LaYSb2 (R-3m, rhombohedral) / DFT-PBE / density of states within about 0.2 eV of the Fermi level: 0.150 states/eV per atom / mean Fermi velocity: 5.682 10⁵ m/s
cadmoselite (CdSe), (10-10) facet, 11.2-Å-thick slab / HSE06@PBE / electron affinity: 4.30 eV [measured: CdSe (wurtzite, P63mc): electron affinity 4.95 eV (300 K)]
Si2CGe (100) (Pmn21, orthorhombic), 10.2-Å-thick slab / DFT-PBEsol / electron affinity: 4.63 eV
TiNbSi4 (110) (F222, orthorhombic), 6.2-Å-thick slab / DFT-PBE / work function: 4.16 eV
β-Si3N4 (0001) (P63/m, hexagonal), 5.8-Å-thick slab / HSE06@PBE / calculated band gap: 3.73 eV [measured: bulk Si3N4 (amorphous): band gap 5.0 eV (approximate value)]
Ta2O5 (010) (Pmmn, orthorhombic), 13.0-Å-thick slab / SevenNet-l3i5 (machine-learned potential) / surface energy: 0.67 J/m2
GeSSe (P3m1, trigonal), two-dimensional crystal, 2-layer slab / MACE-MPA-0+D3(BJ) (machine-learned potential) / cleavage energy: 0.49 J/m2
NaO (P-62m, hexagonal), neutral V_Na defect (site 2 of 2), 36-site supercell / DFT-PBE / net spin moment of the cell: 0.945 μB / largest spin moment on one atom: 0.105 μB
GaInAsSb (11-20) (R3m, rhombohedral), 6.5-Å-thick slab / DFT-PBEsol / ionization potential: 4.78 eV
AlCu (P4/mmm, tetragonal) / PBE+D3(BJ) / volume: 12.9 Å³/atom [measured: AlCu (C2/m): volume 14.03 Å³/atom (diffraction)]
Ca4PBiO (I4mm), neutral O vacancy, 35-atom cell, from the pure elements / DFT-PBE / formation energy: 6.31 eV
Ti3TaSi8 (Cm), neutral Si vacancy (site 1 of 6), 24-atom cell, from the pure elements / DFT (r2SCAN) / formation energy: 0.13 eV
HfMoN2 (11-20) (P-6m2, hexagonal), 3.6-Å-thick slab / DFT-PBEsol / work function: 3.23 eV
TiPI (P3m1, trigonal), two-dimensional crystal, 4-layer slab / DFT (r2SCAN) / calculated band gap: 0.00 eV
TaWC (11-20) (P3m1, trigonal), 9.2-Å-thick slab / DFT-PBE / density of states within about 0.2 eV of the Fermi level: 0.661 states/eV per atom
BaSrTi2O6 (R3m), neutral O vacancy (5-fold site), 40-atom cell / DFT-PBEsol (remark: doubtful: the moment doesn't fit the electron count, so bands are partly filled on this k-mesh) / net spin moment of the cell: 0.667 μB / largest spin moment on one atom: 0.070 μB
Cr2Tl (I4/mmm, tetragonal) / DFT-PBEsol / lattice constant a: 3.033 Å / lattice constant c: 9.548 Å
Ca2AgZn (Amm2, orthorhombic) / PET-MAD-S 1.6 (machine-learned potential) / volume: 26.6 Å³/atom
tetragonal PbTiO3 (P4mm, tetragonal), neutral V_Pb defect, referenced to the elemental phases, 30 atoms per supercell, biaxial ε∥ = +0.5% in (001) / DFT-PBEsol (remark: doubtful: it includes the strain energy of another functional's geometry) / formation energy: 4.61 eV
WMoIrCo2Cu3 (Pm) / PET-OMat-S (machine-learned potential) / shear modulus (Hill average): 66.28 GPa / Young's modulus (Hill average): 179.8 GPa / highest zone-centre vibration of the computed cell: 240.3 cm⁻¹ / energy of mixing from WMoIrCo5 and WMoIrCu5 in the Amm2 structure: 42.21 meV/atom / Poisson's ratio (Hill average): 0.356 / longitudinal speed of sound in a polycrystal: 4.858 km/s
Si6GeC5 (P31m, trigonal), neutral V_Si defect (site 1 of 3), supercell size: 36 atoms, reference: pure elements / DFT (r2SCAN) / formation energy: 3.08 eV
corundum-type Ga2O3, neutral V_O defect, 40-atom supercell, Ga-rich conditions / BLYP+D3 (remark: doubtful: it includes the strain energy of another functional's geometry) / formation energy: 1.36 eV
BiSi2NbO8 (I-4m2, tetragonal), P_O defect (2-fold site), on 1 of 24 sublattice sites / HSE06@PBE / calculated widest gap near the Fermi level: 0.871 eV / calculated gap between filled and empty levels: 0.802 eV / net spin moment of the cell: 0.999 μB / largest spin moment on one atom: 0.229 μB
NbMoN2 (Pmm2, orthorhombic), C_N defect (next to 2 Mo and 4 Nb), 12.5% C substitution / DFT-PBE / density of states within about 0.4 eV of the Fermi level: 0.320 states/eV per atom